- tetragonal CaTiO3, -0.75% uniaxial strain along [110]: r2SCAN volume per atom 11.1 Å³/atom [experiment: unstrained CaTiO3 (I4/mcm): volume 11.76 Å³/atom (298 K, diffraction)]
- rhombohedral InGa6Sb5As2 [R3m, rhombohedral]: SevenNet-0 (machine-learned potential) volume per atom 29.0 Å³/atom
- monoclinic TiNi5 [C2/m, monoclinic]: HSE06 volume per atom 11.1 Å³/atom
- hexagonal Hf6Bi2As [P-62m, hexagonal]: PET-OMat-S (machine-learned potential) volume per atom 22.0 Å³/atom
- trigonal Mo2SSe3 [P3m1, trigonal]: GFN1-xTB (tight binding) (remark: doubtful: it relaxed to a cell whose proportions differ from the given one's by over 8%) volume per atom 19.6 Å³/atom
- orthorhombic EuAu [Cmcm, orthorhombic]: PBEsol volume per atom 25.6 Å³/atom
- monoclinic Zr2Sn3Se10 [C2/m, monoclinic], +1.6% uniaxial strain along [010]: rev-vdW-DF2 volume per atom 26.3 Å³/atom
- triclinic RbKC2 [P-1, triclinic]: PBEsol volume per atom 26.4 Å³/atom
- monoclinic Al3BN3P [Cm, monoclinic]: r2SCAN volume per atom 11.3 Å³/atom
- tetragonal IrCo [I4_1/amd, tetragonal]: PET-OMat-S (machine-learned potential) volume per atom 12.6 Å³/atom
- hexagonal Ca2PdCuP2 [P-6m2, hexagonal], +2% biaxial strain in the (0001) plane: OFR2 volume per atom 19.4 Å³/atom
- orthorhombic PdSnS [Pca2_1, orthorhombic]: PBEsol volume per atom 19.0 Å³/atom
- tetragonal Bi4Ti3O12 [I4/mmm, tetragonal]: r2SCAN volume per atom 12.6 Å³/atom [experiment: Bi4Ti3O12 (Fmmm): volume 12.97 Å³/atom (diffraction)]
- monoclinic Cd4HgS2Te3 [Cm, monoclinic]: HSE06 volume per atom 31.1 Å³/atom
- monoclinic Pb5S2Se2Te [C2/m, monoclinic]: PET-OMAD-S (machine-learned potential) volume per atom 28.4 Å³/atom
- tetragonal Hf2Al [I4/mmm, tetragonal]: PET-OMat-S (machine-learned potential) volume per atom 20.3 Å³/atom
- orthorhombic CdCuMg2O4 [Pmm2, orthorhombic]: r2SCAN+rVV10 volume per atom 11.9 Å³/atom
- tetragonal CsRbK2Ca4As4 [I4mm, tetragonal]: PBEsol volume per atom 33.9 Å³/atom
- triclinic C10H5ClF2P2OS [P-1, triclinic]: r2SCAN+D3(BJ) volume per atom 13.1 Å³/atom
- Ag2SnWO6 [R3]: HSE06 volume per atom 13.9 Å³/atom
- rhombohedral NbB3 [R-3m, rhombohedral]: PBEsol volume per atom 8.9 Å³/atom
- rhombohedral PdFeO2 [R-3m, rhombohedral]: PET-OMat-S (machine-learned potential) volume per atom 12.0 Å³/atom
- monoclinic WAu3Ni [C2/c, monoclinic]: PBEsol volume per atom 15.4 Å³/atom
- rhombohedral YAuO3 [R-3c, rhombohedral]: MACE-MPA-0 (machine-learned potential) volume per atom 13.3 Å³/atom